ZnCoKH6 (space group P312) was studied in r2SCAN+SOC, where its E_g (r2SCAN+SOC) equals 2.02 eV. Rb3LiCe2O6 (space group C2/m) was studied in r2SCAN+SOC, where its E_g (r2SCAN+SOC) equals 2.53 eV. Na2Mg(SO3)2·2H2O (space group P-1) was studied in r2SCAN+SOC, where its E_g (r2SCAN+SOC) equals 5.65 eV. Within r2SCAN+SOC, Na3K2CsCl6 (space group C2/m) is found to have an E_g (r2SCAN+SOC) of 5.56 eV. caesium dithionate (space group P6_3mc) was studied in r2SCAN+SOC, where its E_g (r2SCAN+SOC) equals 6.11 eV. Dion–Jacobson Ta3Sr2RbO10 was studied in r2SCAN+SOC, where its E_g (r2SCAN+SOC) equals 2.57 eV. AcY2Li3S6 (space group C2/m) was studied in r2SCAN+SOC, where its E_g (r2SCAN+SOC) equals 2.54 eV. Within r2SCAN+SOC, C6H4BrNO3 (space group P2_1/c) is found to have an E_g (r2SCAN+SOC) of 1.68 eV. In the lab, In2Te3 (F-43m) shows a band gap of 1.2 eV. indium sesquitelluride (space group Imm2) was studied in r2SCAN+SOC, where its E_g (r2SCAN+SOC) equals 0.55 eV. Within r2SCAN+SOC, K2GeSi6O15 (space group Cc) is found to have an E_g (r2SCAN+SOC) of 5.36 eV. Within r2SCAN+SOC, bismuth(V) fluoride (space group I4/m) is found to have an E_g (r2SCAN+SOC) of 2.79 eV. Within r2SCAN+SOC, V2BaK4S8 (space group Ibam) is found to have an E_g (r2SCAN+SOC) of 1.78 eV. NaZnGaF6 (space group P-31c) was studied in r2SCAN+SOC, where its E_g (r2SCAN+SOC) equals 5.76 eV. When Ca2MgSi2O7 (P-421m) is measured, the optical gap is 7.0 eV (roughly, between 10 K and room temperature, from the excitation spectra of Eu²⁺). dicalcium magnesium disilicate (space group P2_1/c) was studied in r2SCAN+SOC, where its E_g (r2SCAN+SOC) equals 5.46 eV. Y2CI2 (space group P-3m1) was studied in r2SCAN+SOC, where its E_g (r2SCAN+SOC) equals 0.55 eV. In the lab, MgMoO4 (C2/m) shows an optical gap of 4.97 eV (the energy at which the edge's Urbach tails converge, from 100 to 500 K, by optical absorption, on a single crystal). Within r2SCAN+SOC, magnesium molybdate (space group Cmcm) is found to have an E_g (r2SCAN+SOC) of 4.33 eV. Within r2SCAN+SOC, Y2GeBr2 (space group P-3m1) is found to have an E_g (r2SCAN+SOC) of 0.26 eV. cadmium selenite (space group Pnma) was studied in r2SCAN+SOC, where its E_g (r2SCAN+SOC) equals 3.78 eV. Within r2SCAN+SOC, C8H5BrO4 (space group P-1) is found to have an E_g (r2SCAN+SOC) of 3.25 eV. Na3NpO6 (space group P2_1/c) was studied in r2SCAN+SOC, where its E_g (r2SCAN+SOC) equals 0.70 eV. Within r2SCAN+SOC, tetragonal caesium azide (space group I4/mcm) is found to have an E_g (r2SCAN+SOC) of 4.65 eV. Within r2SCAN+SOC, C10H12N4OS (space group P-1) is found to have an E_g (r2SCAN+SOC) of 3.55 eV. Tl3Ca2PaSe6 (space group C2/m) was studied in r2SCAN+SOC, where its E_g (r2SCAN+SOC) equals 1.23 eV. Bi2ClF5 (space group Immm) was studied in r2SCAN+SOC, where its E_g (r2SCAN+SOC) equals 3.46 eV.